First-principles data

SevenNet-0 (machine-learned potential) gives hexagonal Hf2V [P-6m2, #187] a volume of 19.5 Å³ per atom.
PBE+SOC gives orthorhombic Ti2SiGe [Pmmm, #47] (biaxial ε_∥ = -0.5%, (001) plane) a density of states within about 0.2 eV of the Fermi level of 0.606 states/eV per atom.
r2SCAN predicts that monoclinic Pd2Se3S [Pc, #7] (at a pressure of 2 GPa) has a calculated band gap of 0.00 eV.
r2SCAN gives rock salt lead sulphide a bulk modulus of 61 GPa. Experiment gives it a bulk modulus of 62.2 GPa (300 K).
HSEsol gives tetragonal SrAl2ZrO6 [I-42m, #121] a calculated band gap of 4.27 eV.
PBEsol gives cubic Ca2AuN [Fm-3m, #225] (remark: doubtful: the gap is so narrow that the bands may be inverted) a mean electron mass of 0.15 electron masses.
optB88-vdW predicts that 2H-tungsten diselenide (remark: without LO-TO splitting) has a top optical phonon of 290 cm⁻¹. When it is measured, the highest zone-centre phonon is 310 cm⁻¹ (resonant Raman scattering).
GFN1-xTB (tight binding) gives rhombohedral Ge3C [R3m, #160] (remark: without LO-TO splitting) a top optical phonon of 509 cm⁻¹.
rev-vdW-DF2 predicts that hexagonal HgSnSeTe [P-6m2, #187] has an energy of formation of -0.05 eV per atom.
GFN1-xTB (tight binding) gives GeC [P63/mmc] (remark: doubtful: it relaxed to a cell whose proportions differ from the given one's by over 8%) a lowest optical phonon at the zone centre (negative if imaginary) of 19.19 cm⁻¹.
PBEsol gives orthorhombic Ga2AlN3 [Immm, #71] ([100] axis strained uniaxially by -3%) a volume of 8.9 Å³ per atom.
PBE predicts that Co2Cu [I4/mmm] has a Drude plasma energy (along c) of 5.904 eV, a resistivity times mean free path, ρλ (mean over directions) of 6.043 10⁻¹⁶ Ω m², a resistivity times mean free path, ρλ (in the basal plane) of 5.309 10⁻¹⁶ Ω m² and a resistivity times mean free path, ρλ (along c) of 8.351 10⁻¹⁶ Ω m².